Computed values

According to r2SCAN, Y$_3$RbS$_4$ (space group P6$_3$/mmc) has a bulk modulus of 65 GPa.
According to r2SCAN, Fe4O5 (space group Cmcm) has a bulk modulus of 204 GPa. In the lab, it shows a bulk modulus of 185.7 GPa (high-pressure Fe4O5, X-ray diffraction under compression).